Computed values

[DFT (LDA)] KLaTi2O6 (Amm2): directional harmonic mean hole mass ⟨1/mh*⟩⁻¹ = 1.208 m0
[DFT-PBEsol] MgTiS3 (P1, No. 1), +2.25% shear strain between [100] and [010]: energy difference ΔE with respect to the unstrained lattice = 0.913 meV/atom, shear stress τ = 0.673 GPa
[DFT-PBEsol] CoAg2Al (P3m1), +1.5% uniaxial strain along [11-20]: D(E) averaged from about 0.2 eV below to about 0.2 eV above EF = 0.648 states/eV per atom, average Fermi velocity = 3.895 10⁵ m/s, electron spin polarization in an energy window around EF = -37.90 %, largest atomic spin magnetic moment = 1.111 μB, energy difference ΔE with respect to the unstrained lattice = 1.123 meV/atom, stress along the uniaxial loading direction (positive for tension) = 1.692 GPa
[DFT (LDA)] rhombohedral BiFeO3, +3% uniaxial strain along [0001] (remark: not the ground state): net magnetic moment μ = 0.9 μB/atom; vs experiment: BiFeO3 (perovskite): saturation moment per atom = 0.01 μB (in a saturating field, 5 K, weak ferromagnetism of canted antiferromagnet, epitaxial film, SQUID magnetometry)
[DFT-PBE] Ta (Im-3m): D(E) averaged from about 0.2 eV below to about 0.2 eV above EF = 1.342 states/eV per atom, average Fermi velocity = 5.920 10⁵ m/s, G_VRH = 68.66 GPa, Young's modulus (Voigt–Reuss–Hill average) = 184.4 GPa, elastic stiffness constant C11 = 267.3 GPa, elastic stiffness constant C12 = 159.7 GPa; vs experiment: shear modulus = 68.65 GPa, Young's modulus = 186 GPa (body-centered cubic, 298 K), C11 = 262 GPa (bcc), C12 = 161 GPa (bcc)
[vdW-DF-cx] WMn (Cmmm, No. 65), +2.25% shear strain between [100] and [001]: net magnetic moment μ = 0.6 μB/atom
[DFT (LDA)] δ-MoN (P63mc): D(E) averaged from about 0.4 eV below to about 0.4 eV above EF = 0.397 states/eV per atom
[DFT (LDA)] Pd2NiPtGe4 (Pm), -1.6% biaxial strain in the (001) plane: average volume per atom = 15 Å³/atom
[DFT-PBEsol] Fe2Co (Fmmm, No. 69), +1.5% biaxial strain in the (010) plane: average Fermi velocity = 3.615 10⁵ m/s, electron spin polarization in an energy window around EF = -33.60 %, largest atomic spin magnetic moment = 2.449 μB, energy difference ΔE with respect to the unstrained lattice = 5.979 meV/atom, mean in-plane normal stress in the tension-positive convention = 5.878 GPa
[DFT-PBEsol] ZrO2 (P42/nmc), +1.6% uniaxial strain along [100]: energy difference ΔE with respect to the unstrained lattice = 1.932 meV/atom, stress along the uniaxial loading direction (positive for tension) = 3.661 GPa
[DFT-PBE] K2PtC2 (P-3m1, No. 164), +3% uniaxial strain along [11-20], other dimensions held: energy difference ΔE with respect to the unstrained lattice = 2.491 meV/atom, stress along the uniaxial loading direction (positive for tension) = 1.055 GPa
[SCAN] ZnTe, +0.75% biaxial strain in the (001) plane: average volume per atom = 28 Å³/atom; vs experiment: unstrained ZnTe (F-43m): volume = 28.08 Å³/atom (diffraction)
[DFT-r2SCAN] TaW (Cmmm, No. 65), -1.5% uniaxial strain along [010]: lowest optical-branch frequency at the BZ center (negative for an imaginary mode) = 139.2 1/cm
[r2SCAN+rVV10] InS (C2/m), -0.5% biaxial strain in the (001) plane (remark: without LO-TO splitting): highest Γ-point phonon frequency = 304 1/cm; vs experiment: unstrained InS (Pnnm): highest zone-centre phonon = 317.6 cm⁻¹ (single crystal, 300 K, Raman scattering)
[PET-OMAD-S (machine-learned potential)] cuprite-type Ag2O: average volume per atom = 17 Å³/atom; vs experiment: volume = 17.98 Å³/atom (diffraction)
[DFT (LDA)] Ga2AlAs3 (Imm2, No. 44), -2% biaxial strain in the (001) plane: lowest optical-branch frequency at the BZ center (negative for an imaginary mode) = 72.90 1/cm
[r2SCAN+rVV10] h-BN (P6_3/mmc, No. 194), +3% uniaxial strain along [0001], other dimensions held: mean nearest-neighbour distance = 1.444 angstrom, d_min(B–first shell) = 1.444 angstrom, d_max from B to its first coordination shell = 1.444 angstrom
[DFT-PBEsol] cubic BP: average volume per atom = 12 Å³/atom; vs experiment: volume = 11.68 Å³/atom (diffraction)
[DFT-PBE] CaSnS3 (P4mm), on the lattice of CaTiS3: mean nearest-neighbour distance = 2.498 angstrom, ⟨d⟩ from the Sn site to its 5 NNs = 2.472 angstrom
[DFT-r2SCAN] KNa7Co2O6 (C2/m, No. 12): calculated k-mesh bandgap (can be wider than the actual bandgap, values under 0.1 eV given as 0) = 0.99 eV
[DFT-r2SCAN] CsRbZrF6 (P-3m1), -0.75% uniaxial strain along [1-100]: mean transverse strain ε_trans = 0.258 %
[DFT-PBEsol] Lu2AsBi (R-3m, No. 166): D(E) averaged from about 0.2 eV below to about 0.2 eV above EF = 0.193 states/eV per atom, average Fermi velocity = 7.024 10⁵ m/s
[DFT-PBEsol] GeS (R3m, No. 160), -4.5% biaxial strain in the (0001) plane (remark: without LO-TO splitting): highest Γ-point phonon frequency = 181 1/cm
[DFT (LDA)] SnPbGe2Se4 (Pm, No. 6), +2.25% biaxial strain in the (001) plane: directional harmonic mean hole mass ⟨1/mh*⟩⁻¹ = 0.439 m0, energy difference ΔE with respect to the unstrained lattice = 6.832 meV/atom, mean in-plane normal stress in the tension-positive convention = 1.903 GPa